Computed values

Task: estimate the HSE06 result for sodium lanthanum titanate (Amm2).
Answer: calculated minimum direct energy gap 3.971 eV

Task: estimate the HSE06 result for TiSn₃S₄Se₄ (Cm).
Answer: calculated energy band gap 0.76 eV

Task: estimate the PBE result for NbW₃AlN₅ (P3m1).
Answer: volume per atom 10.2 Å³/atom

Task: estimate the PBEsol+D3(BJ) result for In₂Ge₄O₁₁ (P1̄).
Answer: calculated minimum direct energy gap 1.049 eV

Q: What does PBE+D3(BJ) give for ordered Sn₀.₅GeSi₁.₅N₄ (Pm) (+2% [001] uniaxial strain)?
A: The volume per atom is 12.1 Å³/atom.

In the lab, BaO2 (I4/mmm) shows a bulk modulus of 105 GPa.
Task: estimate the PBE result for tetragonal barium peroxide.
Answer: B_0 67 GPa

Task: estimate the PBE result for ordered Cd₀.₅Hg₀.₅Se₀.₅Te₀.₅ (P3m1).
Answer: a-axis length 4.548 Å, lattice parameter c 7.451 Å, ρ_calc 6.464 g/cm^3 and mean NN distance 2.754 Å

Task: estimate the LDA result for ordered WGe₀.₅Si₁.₅ (Cmmm) (remark: doubtful: it includes the strain energy of another functional's geometry).
Answer: ΔE_f -0.30 eV/atom

Task: estimate the SevenNet-l3i5 (machine-learned potential) result for a sheet of PbSnO2 (+3.2% biaxial strain in its plane).
Answer: E_strained − E_unstrained 13.13 meV atom⁻¹ and mean in-plane stress (σ_xx + σ_yy)/2 (negative in compression) 1.578 N/m

Task: estimate the PBEsol result for Mg3CdO4 (Pm-3m) (+2% biaxial strain in the (001) plane, other dimensions held).
Answer: mean NN distance 2.198 Å, minimum distance from Cd to its nearest neighbors 2.198 Å and longest Cd bond length in the first coordination shell 2.242 Å

Task: estimate the mBJ result for layered lithium niobite (under 4.5 GPa pressure).
Answer: harmonic mean of the directional hole effective masses 0.765 m₀

Task: estimate the r2SCAN+rVV10 result for ordered W₀.₅Mo₀.₅O₂ (P6̄m2).
Answer: harmonic mean of the directional hole effective masses 0.494 m₀

Task: estimate the revPBE result for a two-dimensional (2D) nanosheet of FeVSe₂Te₂ (remark: doubtful).
Answer: N(E) within ~0.2 eV of E_F 0.331 states/eV per atom

Measurements on CdAl2Se4 (I-4) find a band gap of 2.95 eV (single crystal, 295 K, transmittance and reflectance).
Task: estimate the r²SCAN result for CdAl2Se4 (Fd-3m).
Answer: calculated minimum direct energy gap 2.077 eV

Measurements on MgF2 (P42/mnm) find a C33 of 201 GPa (single crystal), a C44 of 56.64 GPa (single crystal, 300 K), a Poisson's ratio of 0.269, a longitudinal speed of sound of 7.41 km/s (rutile, polycrystal, 298 K, ultrasonic pulse), a transverse speed of sound of 4.14 km/s (rutile, polycrystal) and a Debye temperature of 535 K (tetragonal, single crystal).
Task: estimate the PBEsol result for sellaite (magnesium fluoride).
Answer: elastic modulus C33 195.6 GPa, elastic modulus C44 51.93 GPa, ν_VRH 0.280, longitudinal acoustic velocity (polycrystalline average) 7.260 km s⁻¹, polycrystalline shear wave velocity 4.014 km s⁻¹ and Debye characteristic temperature from elastic data 599.2 K

Task: estimate the SevenNet-l3i5 (machine-learned potential) result for yttrium oxyselenide (P3̄m1) (-1% [0001] uniaxial strain).
Answer: E_strained − E_unstrained 0.757 meV atom⁻¹ and uniaxial stress (tension positive) -1.371 GPa

Task: estimate the PBE+D3(BJ) result for ordered W₀.₅Mo₀.₅S₁.₅Se₀.₅ (P3m1) (-3% [0001] uniaxial strain).
Answer: lowest optical phonon frequency at Γ (imaginary shown as negative) 40.43 cm-1

Task: estimate the PBE result for Ni₅S₈ (C2/m) (+1% equibiaxial strain in (001)).
Answer: volume per atom 15.7 Å³/atom

Q: What does LDA give for MgScSe₂I (I4̄m2)?
A: The lowest optical phonon frequency at Γ (imaginary shown as negative) is 12.45 cm-1.

Task: estimate the PBE result for SnCO₄ (I4̄) (-1.2% equibiaxial strain in (001)).
Answer: out-of-plane strain normal to (001) 1.840 %

Task: estimate the SevenNet-l3i5 (machine-learned potential) result for YSc₂N₃ (Immm) (-0.5% [100] uniaxial strain) (remark: without LO-TO splitting).
Answer: ω_max(Γ) 559 cm-1

Q: What does PBE give for LuYNi4Si4 (C2/m) (remark: doubtful: it includes the strain energy of another functional's geometry)?
A: The ΔE_f is -0.83 eV/atom.

Q: What does r²SCAN give for GaAl₂N₃ (P3m1) ([112̄0], [11̄00] shear strain component = +3%)?
A: The E_strained − E_unstrained is 4.379 meV atom⁻¹ and the shearing stress (τ) is 4.282 GPa.

Q: What does PBE give for MgMnS₂ (P4̄m2)?
A: The Hill-averaged shear modulus G_H is 18.60 GPa, the E_Hill is 50.18 GPa, the highest Γ-point phonon frequency of the simulation cell is 338.4 cm-1, the maximum atom-resolved spin moment is 3.935 Bohr magnetons, the ν_VRH is 0.349 and the longitudinal acoustic velocity (polycrystalline average) is 5.439 km s⁻¹.